{"compound": "Mg7SSe6", "space_group": "Imm2, #44", "method": "MACE-MPA-0 (machine-learned potential)", "enthalpy of formation [eV atom⁻¹]": -1.3}
{"compound": "RuRh", "space_group": "R-3m", "method": "DFT (PBEsol)", "enthalpy of formation [eV atom⁻¹]": 0.0}
{"compound": "A15 SnNb3", "method": "DFT (r2SCAN)", "calculated density [g/cm³]": 8.853, "⟨dNN⟩ [Å]": 2.730, "lattice constant a [Å]": 5.303, "average distance from the Sn site to its 12 nearest neighbors [Å]": 2.964, "experiment": "density = 8.95 g/cm³ (Cr3Si type), a = 5.289 Å (beta-W type, polycrystal, X-ray diffraction)"}
{"compound": "BaSb2", "space_group": "C2/m", "method": "DFT (PBE)", "remark": "doubtful", "electronic density of states near the Fermi level (within about 0.2 eV) [states/eV per atom]": 0.241}
{"compound": "W4S7Se", "space_group": "P3m1, #156", "system": "under uniaxial strain of -3% in the [11-20] direction, other dimensions fixed", "method": "rev-vdW-DF2", "calculated VBM–CBM gap [eV]": 0.8}
{"compound": "gamma-GeTe", "system": "+1% equibiaxial strain in (001)", "method": "r²SCAN+rVV10", "distance from tellurium to the furthest atom in its first coordination sphere [Å]": 3.250, "ε⊥ (normal to the (001) plane) [%]": -0.305}
{"compound": "Hf3SiO8", "space_group": "P2/m, #10", "system": "10 GPa", "method": "DFT (r2SCAN)", "electron effective mass m* [m_0]": 0.65}
{"compound": "TiZr2HfO8", "space_group": "I-4, #82", "system": "under uniaxial strain of +2% in the [110] direction, other dimensions fixed", "method": "DFT (PBEsol)", "calculated VBM–CBM gap [eV]": 3.3}
{"compound": "GaIn4NAs4", "space_group": "I-4m2, #119", "method": "DFT (PBE)", "volume per atom [Å³ per atom]": 26}
{"compound": "MoWS2Se2", "space_group": "Pm, #6", "system": "+1.5% equibiaxial strain in (001)", "method": "GFN1-xTB (tight binding)", "remark": "doubtful: it relaxed to a cell whose proportions differ from the given one's by over 8%", "electron effective mass m* [m_0]": 0.78}
{"compound": "CoSi2", "space_group": "I4/mmm", "method": "DFT (PBE)", "volume per atom [Å³ per atom]": 12, "experiment": "CoSi2 (Fm-3m): volume = 12.87 Å³/atom (diffraction)"}
{"compound": "Ti4Ir5Ni", "space_group": "P4/mmm", "method": "MACE-MPA-0 (machine-learned potential)", "elastic stiffness c11 [GPa]": 163.6, "elastic stiffness c12 [GPa]": 251.7, "elastic stiffness c13 [GPa]": 152.2, "elastic stiffness c33 [GPa]": 366.0, "elastic stiffness c44 [GPa]": 67.25}
{"compound": "cubic BAs", "method": "DFT (PBE)", "remark": "without LO-TO splitting", "highest Γ-point phonon frequency [cm^-1]": 679, "experiment": "highest zone-centre phonon = 698 cm⁻¹ (zinc blende, single crystal, 294 K, Raman spectroscopy)"}
{"compound": "omega-Nb", "space_group": "P6/mmm, #191", "method": "DFT (PBE)", "electronic density of states near the Fermi level (within about 0.2 eV) [states/eV per atom]": 0.994, "average Fermi velocity [10⁵ m/s]": 4.500}
{"compound": "cubic Ca3PCl3", "method": "revTPSS", "calculated VBM–CBM gap [eV]": 1.9}
{"compound": "ZrNiO3", "space_group": "R-3, #148", "method": "SevenNet-0 (machine-learned potential)", "remark": "without LO-TO splitting", "highest Γ-point phonon frequency [cm^-1]": 617}
{"compound": "beta-Sn3N4", "method": "RPBE+D3", "calculated direct band gap [eV]": 0.207, "experiment": "Sn3N4 (Fd-3m): band gap = 1.6 eV (powder, soft X-ray absorption and emission spectroscopy)"}
{"compound": "Ga3InSb4", "space_group": "P-4m2, #115", "method": "PET-OMat-S+D3(BJ) (machine-learned potential)", "lowest zone-centre optic mode frequency (negative when imaginary) [cm^-1]": 36.94}
{"compound": "InBNAs", "space_group": "P-6m2", "method": "PBE+D3(BJ)", "electron effective mass m* [m_0]": 0.18}
{"compound": "NiHfGe2Si2", "space_group": "F222, #22", "system": "4.5 GPa", "method": "DFT (PBE)", "distance from germanium to the furthest atom in its first coordination sphere [Å]": 2.821, "ΔV/V [%]": -3.576}
{"compound": "ferroelectric NaNO2", "system": "under uniaxial strain of +1.6% in the [010] direction, other dimensions fixed", "method": "DFT (PBEsol)", "electron effective mass m* [m_0]": 2.97}
{"compound": "MnSe2O6", "space_group": "P21/c, #14", "system": "[001] axis strained uniaxially by +1.5%", "method": "DFT (PBEsol)", "volume per atom [Å³ per atom]": 14}
{"compound": "Ti2PbBaO6", "space_group": "I4mm, #107", "system": "-1% equibiaxial strain in (110)", "method": "DFT (PBE)", "ε⊥ (normal to the (110) plane) [%]": 0.822}
{"compound": "PbCsClI2", "space_group": "P4/mmm, #123", "method": "DFT (PBE)", "electron effective mass m* [m_0]": 0.19}